Calculated properties

With PET-MAD-S 1.6 (machine-learned potential), we obtain for Zr₃NbCu₂ in P4/mmm, #123 a c44 of 51.40 GPa and a ν (Hill average) of 0.383.

Calculations on the (1 0 0) CaPt₂GaSi surface in P4/nmm, #129 (film thickness 4.1 Å) with TM (remark: doubtful: it includes the strain energy of another functional's geometry) yield a specific surface energy of 1.32 J/m^2.

With r2SCAN, we obtain for the (0 0 1) Y₂InN surface in Cmcm, #63 (film thickness 12.0 Å) a specific surface energy of 0.99 J/m^2.

Calculations on a neutral N interstitial in Ti4SiN2 in Cmcm (42-atom cell) with HSEsol yield a D(E) averaged from about 0.4 eV below to about 0.4 eV above E_F of 0.368 states/eV per atom.

Calculations on Co₄W₂Si₃Ge in Amm2, #38 with PBEsol yield a D(E) averaged from about 0.4 eV below to about 0.4 eV above E_F of 0.748 states/eV per atom, a G_H of 75.43 GPa, an aggregate Young's modulus Y (VRH) of 204.3 GPa, a largest normal-mode wavenumber at the simulation cell's Brillouin-zone center of 562.4 cm⁻¹, a mixing enthalpy with respect to I4/mmm Co₂WSi₂ and I4/mmm Co₂WGe₂ of 1.525 meV/atom and a ν (Hill average) of 0.354.

Calculations on CoPdNi in C2/m, #12 with HSE06 yield a D(E) averaged from about 0.2 eV below to about 0.2 eV above E_F of 0.310 states/eV per atom, a near-E_F spin polarization of -34.38 % and a maximum atom-resolved spin moment of 2.245 Bohr magnetons.

Calculations on YAlNb2O8 in C2 with MS2 (remark: doubtful) yield a harmonic average of the effective mass of holes over crystal directions of 2.521 m_e.

With PBEsol, we obtain for the (0 1 0) Ni₃AgSn₂Bi surface in Cm, #8 (film thickness 10.4 Å) a D(E) averaged from about 0.2 eV below to about 0.2 eV above E_F of 0.660 states/eV per atom.

Calculations on a V_Se[0] center (site 2 of 2) in Sn₅S₆Se₄ in P3̄m1, #164 (45-atom cell, chemical potentials of the pure elements) with HSE06+D3(BJ) (remark: doubtful: it includes the strain energy of another functional's geometry) yield a formation enthalpy of 1.69 eV.

Calculations on an Alᵢ[0] center in In₃AlP₂As₂ in P3m1, #156 (32-atom supercell) with r2SCAN yield a max. displacement of host atoms of 0.129 angstrom.

With HSE06, we obtain for the (1 1 0) KCuH₂ surface in C2/m, #12 (film thickness 12.5 Å) a conduction band minimum below the vacuum level of 1.18 eV.

With r2SCAN, we obtain for a W_Hf center in CrHfCN in P4/mmm, #123 (substituted fraction x = 1/8) a D(E) averaged from about 0.4 eV below to about 0.4 eV above E_F of 0.234 states/eV per atom, a total spin moment m_s of the cell of 0.000 Bohr magnetons and a maximum atom-resolved spin moment of 2.607 Bohr magnetons.

With SevenNet-0+D3(BJ) (machine-learned potential), we obtain for Mg4HfZrTi2O12 in R3 a c44 of 72.51 GPa, a largest normal-mode wavenumber at the simulation cell's Brillouin-zone center of 749.9 cm⁻¹, a mixing enthalpy with respect to R3 Mg₂ZrTiO₆ and R3 Mg₂HfTiO₆ of 0.413 meV/atom, a ν (Hill average) of 0.305, an aggregate compressional wave velocity V_P of 7.277 km/s and a v_t (polycrystal) of 3.853 km/s.

With r2SCAN, we obtain for a P_Cu center in chalcopyrite copper aluminium diselenide (substituted fraction x = 1/10) a calculated widest band gap in the vicinity of the Fermi level of 0.952 eV and a calculated E_LUMO − E_HOMO of 0.952 eV. In the lab, undoped CuAlSe2 (chalcopyrite, I-42d) shows a band gap of 2.65 eV (110 K, direct).

With r2SCAN, we obtain for the (112̄0) Ba₂AuSi surface in R3m, #160 (film thickness 6.7 Å) a D(E) averaged from about 0.2 eV below to about 0.2 eV above E_F of 0.509 states/eV per atom.

With HISS, we obtain for Cr substituting for Ta (site 1 of 2) in 4Hc-TaSe2 in P63mc (1 in 12) a maximum atom-resolved spin moment of 3.184 Bohr magnetons.

Calculations on AgP₃O₈ in C2/m, #12 with HSE06 yield a cell length a of 7.691 angstrom, a unit cell dimension b of 4.834 angstrom and a c of 8.259 angstrom.

Calculations on Nb2SiC in P63/mmc with PBEsol yield a D(E) averaged from about 0.4 eV below to about 0.4 eV above E_F of 0.387 states/eV per atom.

Calculations on a 2D slab of Pt₄S₅Te₃ in Pm, #6 (2-layer) with LDA (remark: doubtful) yield an E_vac − E_F of 4.72 eV.

With DD-r2SCANH, we obtain for ZnO2 in Pa-3 a calculated widest band gap in the vicinity of the Fermi level of 5.842 eV and a calculated E_LUMO − E_HOMO of 5.842 eV. Experiment gives ZnO2 (Pa-3) a band gap of 4.5 eV (nanostructure, optical measurement).

Calculations on a neutral Ga vacancy (site 2 of 2) in HgGa2S2Se2 in C2 (35-atom cell) with PBEsol yield a total spin moment m_s of the cell of 1 Bohr magnetons and a maximum atom-resolved spin moment of 0.294 Bohr magnetons.

Calculations on Ni3PdAl4Pb4 in P-43m with PET-OMat-S (machine-learned potential) yield a G_H of 26.47 GPa, an aggregate Young's modulus Y (VRH) of 72.13 GPa, a largest normal-mode wavenumber at the simulation cell's Brillouin-zone center of 238.6 cm⁻¹, a mixing enthalpy with respect to F4̄3m NiAlPb and F4̄3m PdAlPb of 2.969 meV/atom, a ν (Hill average) of 0.362 and an aggregate compressional wave velocity V_P of 3.776 km/s.

Calculations on Fe substituting for Ru (site 1 of 2) in Ru2RhCo5 in P3m1 (25% Fe) with r2SCAN yield a cell length a of 2.602 angstrom, a c of 16.29 angstrom, an average of the 12 shortest interatomic distances from the doping site of 2.528 angstrom and a relative change in volume per atom of -0.584 %.

With r2SCAN, we obtain for HfTa₄Ti₃Si₄ in Amm2, #38 an average volume per atom of 16.0 Å³ per atom.